DFT results

crystal; symmetry; case; experiment; theory; remark; result
double perovskite MoZnBa2O6; -; -; -; DFT (r2SCAN); -; volume 13.3 Å³/atom
ordered Ta0.5Nb0.5As0.5P0.5; No. 44; (001)-plane biaxial strain: -2%; -; DFT (PBE); -; "lattice constant a 3.308 Å; lattice constant b 3.364 Å; lattice constant c 11.82 Å; density 9.590 g/cm³; mean distance to the nearest neighbour 2.543 Å; shortest distance from As to its first shell of neighbours 2.584 Å"
antiperovskite TlTi3N; -; -; -; DFT (PBE); -; "shear modulus (Hill average) 36.87 GPa; Young's modulus (Hill average) 102.3 GPa; elastic constant C11 185.2 GPa; elastic constant C12 135.9 GPa; elastic constant C44 48.29 GPa; Poisson's ratio (Hill average) 0.388"
HfWS4; No. 187; -; -; r2SCAN+D3(BJ); -; "density 6.833 g/cm³; mean distance to the nearest neighbour 2.476 Å; lattice constant a 3.339 Å; lattice constant c 12.35 Å; mean distance from the Hf site to its 6 nearest neighbours 2.506 Å"
Ga5InP3As3; No. 8; -; -; GW (G₀W₀@PBE); -; calculated smallest direct gap 1.423 eV
ordered In0.5Ga0.5AlSe3; No. 8; -; -; GLLB-SC; -; electron effective mass 0.31 m_e
pyrochlore Mn2In2O7; -; in the ferromagnetic phase; -; SCAN; doubtful: it includes the strain energy of another functional's geometry; formation energy -2.03 eV/atom
NiCoNa2O3; No. 15; -; -; DFT (r2SCAN); -; magnetic moment 0.00 μB/atom
tetragonal perovskite TiBaO3; -; (110)-plane biaxial strain: +2%; unstrained TiBaO3 (P4mm): volume 12.85 Å³/atom (diffraction); DFT (PBE); -; volume 13.9 Å³/atom
SnLa3; No. 221; -; -; DFT (PBEsol); -; lowest optical phonon at the zone centre (negative if imaginary) 78.51 cm⁻¹
Zr2HfN3; No. 164; -; -; DFT (PBEsol); -; volume 11.7 Å³/atom
HfRu2IrO8; C2/m; -; -; PET-OMat-S (machine-learned potential); -; volume 11.3 Å³/atom
MoTe2; -; sheet, +1.6% uniaxial strain in its plane, at right angles to a shortest lattice vector; -; DFT (LDA); -; "hole mass (harmonic mean over directions) 0.637 m_e; energy relative to the unstrained cell 2.444 meV/atom; uniaxial stress, positive in tension 1.360 N/m"
ordered Cd0.5Hg0.5Se0.5Te0.5; No. 160; (0001)-plane biaxial strain: +2%; -; DFT (PBE); -; strain normal to the (0001) plane -1.526 %
VHI; P63/mmc; -; -; DFT (PBEsol); -; formation energy 0.05 eV/atom
ordered In0.5Ga0.5N; No. 186; pressure: 4 GPa; -; DFT (PBEsol); -; hole mass (harmonic mean over directions) 0.694 m_e
ordered AlAs0.5Sb0.5; No. 160; +2% axial strain in the [11-20] direction; -; DFT (PBEsol); -; volume 26.3 Å³/atom
CoGe; No. 221; -; -; DFT (PBEsol); -; magnetic moment 0.34 μB/atom
AlTlZnO4; No. 160; -; -; SevenNet-l3i5+D3(BJ) (machine-learned potential); -; "elastic constant C44 42.36 GPa; Poisson's ratio (Hill average) 0.366; longitudinal speed of sound in a polycrystal 5.426 km/s; transverse speed of sound in a polycrystal 2.491 km/s; elastic Debye temperature 364.8 K"
GdBaSi4; No. 71; -; -; SevenNet-0 (machine-learned potential); doubtful: it relaxed to a cell whose proportions differ from the given one's by over 8%; bulk modulus 58 GPa
MgZnO2; Cm; -; Mg0.5Zn0.5O (alloy): band gap 4.5 eV (film, metastable solid solution); DFT (PBE); -; calculated band gap 1.88 eV
SnZrSr2O6; No. 127; -; -; MACE-MPA-0 (machine-learned potential); -; formation energy -2.89 eV/atom
β-Sn3N4; -; -3% biaxial (0001) strain at constant perpendicular cell length; -; DFT (r2SCAN); doubtful; energy relative to the unstrained cell 28.03 meV/atom
NiBa2OF5; No. 15; -; -; DFT (r2SCAN); -; magnetic moment 0.11 μB/atom